Computed values

SevenNet-l3i5 (machine-learned potential) predicts that NiRhScY (F-43m) has a Hill-averaged shear modulus GH of 22.08 GPa, a Young's modulus E in the Hill approximation of 62.14 GPa, an elastic constant C11 of 154.5 GPa, an elastic constant C12 of 89.83 GPa, an elastic constant C44 of 17.03 GPa and a VRH Poisson's ratio of 0.407.
hybrid DFT (HSE06) gives ZrWC2 (P-6) an electronic density of states near the Fermi level (within about 0.4 eV) of 0.327 states/eV per atom.
mBEEF predicts that ordered ZnGe0.5Si0.5Sb2 (I-4) has a calculated bandgap energy of 0.38 eV.
hybrid DFT (HSE06) predicts that PbSnS3 (C2/m) has a lowest optical-branch frequency at the BZ center (negative for an imaginary mode) of -39.00 1/cm.
MS1 gives α-SnS (Pnma) (remark: doubtful: the cell may not be fully relaxed) an atomic volume of 25.2 A^3/atom. Experiment gives it a volume of 24.54 Å³/atom (diffraction).
rVV10 predicts that PtSnZrS6 (P3m1) (remark: without LO-TO splitting) has a maximum zone-center phonon frequency (no LO-TO splitting) of 339 1/cm.
HSE06+BSE gives Ta2SrO6 (P4/mmm) an index of refraction at 589 nm (excitons included) of 2.293.
hybrid DFT (HSE06) gives Sc2Se3 (Pnma) (+3% biaxial strain in the (001) plane) a calculated bandgap energy of 0.95 eV. Experiment gives unstrained Sc2Se3 (Fddd) a band gap of 2.13 eV.